trirutile CoSb2O6 / HSE06+D3 (remark: D3 may have made this false) / Co spin moment 2.62 Bohr magnetons; vs experiment: ordered moment 3.3 μB (for Co, give or take 0.2, extrapolated to 0 K, by neutron diffraction)
Fe2P-type Pd2Si / SCAN / atomic volume 14 Å3/atom; vs experiment: volume 13.94 Å³/atom (diffraction)